Simulation summary

1. ordered GeS<sub>0.5</sub>Se<sub>1.5</sub> (C2, no. 5): r²SCAN total (electronic + ionic) dielectric constant 9
2. cesium aluminum molybdate (CsAlMo<sub>2</sub>O<sub>8</sub>) (P-3m1, no. 164): PBEsol total (electronic + ionic) dielectric constant 6
3. N<sub>8</sub>PbSi<sub>5</sub> (R-3m, no. 166): PBEsol (remark: doubtful) total (electronic + ionic) dielectric constant 16
4. BeSe<sub>4</sub>Zn<sub>3</sub> (P3m1, no. 156): PBEsol total (electronic + ionic) dielectric constant 9
5. anti-K2NiF4-type Ca<sub>4</sub>OSb<sub>2</sub>, +1.6% biaxial strain parallel to (001), zero out-of-plane strain: PBEsol (remark: doubtful) total (electronic + ionic) dielectric constant 29
6. cesium auride (CsAu) (Pm-3m, no. 221), -0.75% [111] uniaxial strain: LDA (remark: doubtful) total (electronic + ionic) dielectric constant 10
7. zirconium tetrachloride (ZrCl<sub>4</sub>) (P2/c, no. 13), under uniaxial strain of +2.4% in the [100] direction, other dimensions fixed: PBE+D3(BJ) total (electronic + ionic) dielectric constant 6
8. ordered Si<sub>0.5</sub>Ge<sub>0.5</sub>O<sub>2</sub> (Cmmm, no. 65): PBE total (electronic + ionic) dielectric constant 13
9. hexagonal lanthanum oxide (P-3m1, no. 164): PBE total (electronic + ionic) dielectric constant 31; vs measured: static permittivity = 30 (approximate)
10. cadmium chloride (CdCl<sub>2</sub>) (R-3m, no. 166), with the lattice vectors of CdBr<sub>2</sub>: PBE+D3(BJ) total (electronic + ionic) dielectric constant 7
11. alpha-lithium aluminate (R-3m, no. 166), under biaxial strain of +2.4% in the (0001) plane: PBEsol total (electronic + ionic) dielectric constant 13
12. S<sub>2</sub>ScTl (P6<sub>3</sub>/mmc, no. 194): r²SCAN total (electronic + ionic) dielectric constant 28
13. GaIn<sub>2</sub>N<sub>4</sub>Sc (P3m1, no. 156), under 7.5 GPa pressure: PBE (remark: doubtful) total (electronic + ionic) dielectric constant 12
14. Al<sub>2</sub>InS<sub>6</sub>Sc (R3, no. 146): PBEsol total (electronic + ionic) dielectric constant 19
15. alpha-quartz silica, -2.4% [0001] uniaxial strain: PBE total (electronic + ionic) dielectric constant 5; vs measured: unstrained SiO2 (quartz, P3121): static permittivity = 4.6 (298 K, at 1 MHz)
16. c-boron nitride, -2.4% [110] uniaxial strain: r²SCAN total (electronic + ionic) dielectric constant 7; vs measured: unstrained BN (cubic, F-43m): static permittivity = 7.1 (300 K, IR reflectivity)
17. ordered AlAs<sub>0.875</sub>Sb<sub>0.125</sub> (Pm, no. 6): PBEsol (remark: doubtful) total (electronic + ionic) dielectric constant 12
18. Al<sub>2</sub>GaIn<sub>2</sub>P<sub>5</sub> (R3m, no. 160), +3.6% [1-100] uniaxial strain: PBEsol (remark: doubtful) total (electronic + ionic) dielectric constant 13
19. alpha-cristobalite-like CO2 (P41212), -1.2% biaxial strain in the (001) plane: PBEsol total (electronic + ionic) dielectric constant 7; vs measured: unstrained CO2 (Pa-3): static permittivity = 2.12 (polycrystal, 96% dense, time-domain reflectometry)
20. nitratine (NaNO3) (R-3c), -2.4% biaxial strain in the (0001) plane: PBEsol total (electronic + ionic) dielectric constant 6; vs measured: unstrained NaNO3 (R-3c): static permittivity = 6.85 (at 166 kHz)
21. rock salt lithium hydride, -0.8% [111] uniaxial strain: PBEsol total (electronic + ionic) dielectric constant 14; vs measured: unstrained LiH (Fm-3m): static permittivity = 12.9 (298 K, 7Li isotope)
22. CO<sub>6</sub>Si<sub>2</sub> (C2, no. 5): PBE total (electronic + ionic) dielectric constant 6
23. ordered AlAs<sub>0.5</sub>P<sub>0.5</sub> (R3m, no. 160): PBEsol total (electronic + ionic) dielectric constant 11
24. ordered ZnS<sub>0.5</sub>Se<sub>0.5</sub> (P-4m2, no. 115): PBE total (electronic + ionic) dielectric constant 10